Computed values

## MnNi3O4 (space group Pm-3m)
r²SCAN+U results
incompressibility: 196 GPa

## SrSi4O9 (space group P-6c2)
HSE06 results
magnetization M: 0.00 μ_B/atom

## Mo2Nb2C3 (space group I4/mmm)
r2SCAN results
volume: 11.9 Å³ per atom

## CuGd3O6 (space group P-1)
r²SCAN+U results
incompressibility: 137 GPa

## RbCuO2 (space group Pmmm)
r²SCAN+U results
volume: 15.7 Å³ per atom
measured: RbCuO2 (Cmcm): volume 19.50 Å³/atom (diffraction)

## 4H-gallium nitride, temperature: 300
r2SCAN results
c-axis lattice thermal conductivity at room temperature from the Boltzmann transport equation with r2SCAN: 162.89 W/m·K
measured: GaN (wurtzite, P63mc): thermal conductivity 225 W/(m K) (along c, low defect density, natural isotopes)

## thallium metaphosphate (space group P-421c)
r2SCAN results
shear modulus μ: 7 GPa
modulus of elasticity: 19 GPa

## MgV2O3 (space group P-3m1), temperature: 300
r²SCAN+U results
r2SCAN+U BTE 4ph share of heat-carrying phonon scattering at room temperature: 10.9 %
MFP above which phonons contribute half of κL at room temperature from the Boltzmann transport equation with r²SCAN+U: 32.2 nm

## beryllium selenide (space group P63mc)
r²SCAN+rVV10 results
shear modulus μ: 57 GPa
modulus of elasticity: 138 GPa

## MnLaAsO6 (space group P312)
HSE06 results
theoretical minimum direct band gap: 4.47 eV

## SiS2F12 (space group R-3)
HSE06 results
theoretical Eg: 6.90 eV

## BaNa2S2 (space group P-3m1), (0001)-oriented surface
r2SCAN results
valence band maximum below the vacuum level: 3.98 eV

## Sc2CuTe4 (space group Fd-3m), (211)-oriented surface
r2SCAN results
remark: perhaps lowered by a distortion
surface formation energy: 0.49 J/m²

## K2MoO4 (space group C2/m)
r²SCAN+rVV10 results
magnetization M: 0.00 μ_B/atom

## NdCr19O48 (space group P1)
r²SCAN+U results
remark: 4f moments left out
magnetization M: 0.04 μ_B/atom

## ordered InAs0.5P0.5 (space group Cmmm)
r²SCAN+rVV10 results
magnetization M: 0.00 μ_B/atom